When Mn2FeSn [F-43m] is calculated with DFT (r2SCAN), the cell parameter a is 6.202 angstrom, the crystallographic density Dx is 7.918 g cm⁻³ and the mean NN distance is 2.686 angstrom.
We ran DFT (r2SCAN) on In2AlGaP3As [Cm] (-0.5% biaxial strain in the (010) plane) and found that its cell parameter a is 8.061 angstrom, its b-axis length is 8.101 angstrom, its c lattice constant is 5.729 angstrom, its crystallographic density Dx is 4.386 g cm⁻³, its mean NN distance is 2.433 angstrom and its smallest first-neighbour distance of aluminum is 2.386 angstrom.
We ran hybrid DFT (HSE06) on RbH [Pm-3m] and found that its cell parameter a is 3.595 angstrom, its crystallographic density Dx is 3.092 g cm⁻³ and its mean NN distance is 3.113 angstrom. Experimentally, RbH (cubic, Fm-3m) has a density of 2.6 g/cm³ (298 K).
When In2Ga2N3As [Pmm2] (+3.6% biaxial strain in the (010) plane) is calculated with DFT (r2SCAN), the cell parameter a is 3.605 angstrom, the b-axis length is 3.518 angstrom, the c lattice constant is 10.48 angstrom, the crystallographic density Dx is 6.072 g cm⁻³, the mean NN distance is 2.135 angstrom and the smallest first-neighbour distance of nitrogen is 2.030 angstrom.
When hexagonal beryllium nitride (+2.4% biaxial strain in the (0001) plane) is calculated with hybrid DFT (HSE06), the cell parameter a is 2.896 angstrom, the c lattice constant is 9.618 angstrom, the crystallographic density Dx is 2.617 g cm⁻³, the mean NN distance is 1.693 angstrom, the smallest first-neighbour distance of beryllium is 1.653 angstrom and the d_max from Be to its first coordination shell is 1.833 angstrom. In experiments on unstrained Be3N2 (hexagonal high-temperature form, P63/mmc), a = 2.841, c = 9.693 Å. In experiments on unstrained Be3N2 (β, hexagonal, P63/mmc), the density is 2.71 g/cm³ (theoretical density).
We ran hybrid DFT (HSE06) on tetragonal strontium carbide [I4/mmm] and found that its cell parameter a is 4.111 angstrom, its c lattice constant is 6.795 angstrom, its crystallographic density Dx is 3.229 g cm⁻³, its mean NN distance is 1.758 angstrom, its smallest first-neighbour distance of carbon is 1.252 angstrom and its d_max from C to its first coordination shell is 1.252 angstrom. Experiment gives it a = 4.11, c = 6.68 Å (tetragonal) and a density of 3.19 g/cm³ (pycnometry).
When YSc2AlN4 [R-3m] (+0.8% biaxial strain in the (10-10) plane) is calculated with hybrid DFT (HSE06), the cell parameter a is 3.174 angstrom, the c lattice constant is 31.25 angstrom, the crystallographic density Dx is 4.754 g cm⁻³, the mean NN distance is 2.212 angstrom, the smallest first-neighbour distance of aluminum is 2.128 angstrom and the d_max from Al to its first coordination shell is 2.175 angstrom.
We ran DFT (r2SCAN) on AgSO3 (silver dithionate) [P21/m] (remark: doubtful: two programs disagree under PBEsol) and found that its cell parameter a is 5.762 angstrom.
When tetrataenite (NiFe) is calculated with DFT (r2SCAN), the cell parameter a is 2.516 angstrom, the c lattice constant is 3.527 angstrom, the crystallographic density Dx is 8.516 g cm⁻³, the mean NN distance is 2.505 angstrom, the smallest first-neighbour distance of iron is 2.505 angstrom and the d_max from Fe to its first coordination shell is 2.516 angstrom. Measurements on it find a = 2.533, c = 3.582 Å (diffraction). Measurements on NiFe (tetrataenite, P4/mmm) find a density of 8.275 g/cm³ (calculated from cell).
We ran DFT (r2SCAN) on Sr2SbBr [R-3m] and found that its cell parameter a is 4.806 angstrom, its c lattice constant is 22.27 angstrom, its crystallographic density Dx is 4.215 g cm⁻³ and its mean NN distance is 3.293 angstrom.
When Zn2WMoN4 [P-6m2] is calculated with DFT (r2SCAN), the cell parameter a is 2.909 angstrom, the c lattice constant is 10.76 angstrom, the crystallographic density Dx is 9.827 g cm⁻³ and the mean NN distance is 2.136 angstrom.
We ran DFT (r2SCAN) on InGa5AlSb7 [R3m] and found that its cell parameter a is 4.386 angstrom, its c lattice constant is 75.17 angstrom, its crystallographic density Dx is 5.342 g cm⁻³ and its mean NN distance is 2.667 angstrom.
We ran DFT (r2SCAN) on Mg2Cd2HgTe5 [Imm2] (+1.6% biaxial strain in the (100) plane) and found that its cell parameter a is 4.565 angstrom, its b-axis length is 23.46 angstrom, its c lattice constant is 6.595 angstrom, its crystallographic density Dx is 5.227 g cm⁻³, its mean NN distance is 2.827 angstrom and its smallest first-neighbour distance of mercury is 2.862 angstrom.
When CaF2-type cobalt disilicide is calculated with DFT (r2SCAN), the cell parameter a is 5.312 angstrom, the crystallographic density Dx is 5.100 g cm⁻³, the mean NN distance is 2.300 angstrom and the mean Co–neighbor distance (8 nearest neighbors) is 2.300 angstrom. As measured, it has a = 5.37 Å (CaF2 type) and a density of 4.9 g/cm³ (300 K).
When rhombohedral perovskite LaCuO3 is calculated with DFT (r2SCAN), the cell parameter a is 5.487 angstrom, the c lattice constant is 13.18 angstrom, the crystallographic density Dx is 7.263 g cm⁻³, the mean NN distance is 2.052 angstrom, the smallest first-neighbour distance of lanthanum is 2.479 angstrom and the d_max from La to its first coordination shell is 2.721 angstrom. As measured, it has a = 5.499, c = 13.217 Å (trigonal).
When Ba2ZrTiN4 [P4mm] (+2.4% biaxial strain in the (001) plane) is calculated with hybrid DFT (HSE06), the cell parameter a is 4.143 angstrom, the c lattice constant is 8.083 angstrom, the crystallographic density Dx is 5.622 g cm⁻³, the mean NN distance is 2.176 angstrom, the smallest first-neighbour distance of barium is 2.770 angstrom and the d_max from Ba to its first coordination shell is 3.512 angstrom.
We ran DFT (r2SCAN) on Mg2ZnBN3 [P63/mmc] and found that its cell parameter a is 3.443 angstrom, its c lattice constant is 16.47 angstrom, its crystallographic density Dx is 3.276 g cm⁻³ and its mean NN distance is 1.739 angstrom.
When LaPtGe2Si [I4mm] is calculated with DFT (r2SCAN), the cell parameter a is 4.486 angstrom, the c lattice constant is 9.732 angstrom, the crystallographic density Dx is 8.603 g cm⁻³ and the mean NN distance is 2.600 angstrom.
When Si5GeSn4 [R3m] (at 4 GPa) is calculated with DFT (r2SCAN), the cell parameter a is 4.117 angstrom, the c lattice constant is 50.35 angstrom, the crystallographic density Dx is 4.637 g cm⁻³, the mean NN distance is 2.413 angstrom, the smallest first-neighbour distance of tin is 2.536 angstrom and the d_max from Sn to its first coordination shell is 2.774 angstrom.
We ran DFT (r2SCAN) on InS (indium monosulfide) [Pnnm] and found that its cell parameter a is 4.715 angstrom, its b-axis length is 10.65 angstrom, its c lattice constant is 3.962 angstrom, its crystallographic density Dx is 4.904 g cm⁻³, its mean NN distance is 2.525 angstrom and its smallest first-neighbour distance of sulfur is 2.525 angstrom. In the lab, it shows a = 4.451, b = 10.65, c = 3.946 Å (orthorhombic, single crystal, 275 K, single-crystal X-ray diffraction, on the paper's own axes) and a density of 5.18 g/cm³.
We ran DFT (r2SCAN) on YHf2N3 [P-3m1] and found that its cell parameter a is 3.263 angstrom, its c lattice constant is 8.086 angstrom, its crystallographic density Dx is 10.87 g cm⁻³ and its mean NN distance is 2.280 angstrom.
When Sc2HfInC [P4/mmm] is calculated with DFT (PBEsol), the cell parameter a is 4.481 angstrom, the c lattice constant is 4.483 angstrom, the crystallographic density Dx is 7.291 g cm⁻³ and the mean NN distance is 2.426 angstrom.
We ran DFT (r2SCAN) on NiPtAl2 [P4/mmm] (-1.6% uniaxial strain along [001]) and found that its cell parameter a is 4.087 angstrom, its c lattice constant is 3.156 angstrom, its crystallographic density Dx is 9.693 g cm⁻³, its mean NN distance is 2.582 angstrom, its smallest first-neighbour distance of platinum is 2.582 angstrom and its d_max from Pt to its first coordination shell is 3.156 angstrom.
When CoPdGe4 [R-3m] (-3% biaxial strain in the (0001) plane) is calculated with DFT (r2SCAN), the cell parameter a is 3.919 angstrom, the c lattice constant is 21.80 angstrom, the crystallographic density Dx is 7.831 g cm⁻³, the mean NN distance is 2.444 angstrom, the smallest first-neighbour distance of cobalt is 2.413 angstrom and the d_max from Co to its first coordination shell is 2.428 angstrom.
We ran DFT (r2SCAN) on TiIrRhPt [Pmmm] (+1.5% uniaxial strain along [100]) and found that its cell parameter a is 3.867 angstrom, its b-axis length is 3.844 angstrom, its c lattice constant is 3.884 angstrom, its crystallographic density Dx is 15.48 g cm⁻³, its mean NN distance is 2.726 angstrom and its smallest first-neighbour distance of platinum is 2.726 angstrom.
When SrPtSi3 [I4mm] (at 5 GPa) is calculated with DFT (r2SCAN), the cell parameter a is 4.255 angstrom, the c lattice constant is 9.791 angstrom, the crystallographic density Dx is 6.875 g cm⁻³, the mean NN distance is 2.560 angstrom and the average Si-site bond length (first coordination sphere) is 2.480 angstrom. In experiments on SrPtSi3 (I4mm) at ambient pressure, a = 4.313 Å (X-ray powder diffraction).
We ran DFT (r2SCAN) on TaAl [P-6m2] and found that its cell parameter a is 2.919 angstrom, its c lattice constant is 4.618 angstrom, its crystallographic density Dx is 10.13 g cm⁻³ and its mean NN distance is 2.859 angstrom.
We ran DFT (PBEsol) on Hf3ZrCN3 [Pmm2] and found that its cell parameter a is 3.216 angstrom, its b-axis length is 4.536 angstrom, its c lattice constant is 6.432 angstrom, its crystallographic density Dx is 12.05 g cm⁻³ and its mean NN distance is 2.256 angstrom.
We ran DFT (r2SCAN) on WPtCu [P4/nmm] and found that its cell parameter a is 2.751 angstrom, its c lattice constant is 11.24 angstrom, its crystallographic density Dx is 17.27 g cm⁻³ and its mean NN distance is 2.630 angstrom.
When ZnAlPSe [R3m] (+0.8% biaxial strain in the (0001) plane) is calculated with DFT (r2SCAN), the cell parameter a is 3.952 angstrom, the c lattice constant is 19.25 angstrom, the crystallographic density Dx is 3.871 g cm⁻³, the mean NN distance is 2.373 angstrom, the smallest first-neighbour distance of zinc is 2.334 angstrom and the d_max from Zn to its first coordination shell is 2.471 angstrom.
We ran hybrid DFT (HSE06) on SrBi2HfO6 [R3] (at 6 GPa) and found that its cell parameter a is 5.938 angstrom, its c lattice constant is 14.48 angstrom, its crystallographic density Dx is 8.786 g cm⁻³, its mean NN distance is 2.153 angstrom, its smallest first-neighbour distance of oxygen is 2.036 angstrom and its d_max from O to its first coordination shell is 2.367 angstrom.
We ran DFT (r2SCAN) on L11 PtCu [R-3m] and found that its cell parameter a is 2.716 angstrom, its c lattice constant is 12.79 angstrom, its crystallographic density Dx is 15.77 g cm⁻³, its mean NN distance is 2.646 angstrom, its smallest first-neighbour distance of platinum is 2.646 angstrom and its d_max from Pt to its first coordination shell is 2.716 angstrom. In the lab, it shows a = 2.7, c = 12.9 Å (L1_1 (rhombohedral, ordered)). In the lab, PtCu (rhombohedral mineral, R-3m) shows a density of 15.63 g/cm³ (calculated from X-ray cell).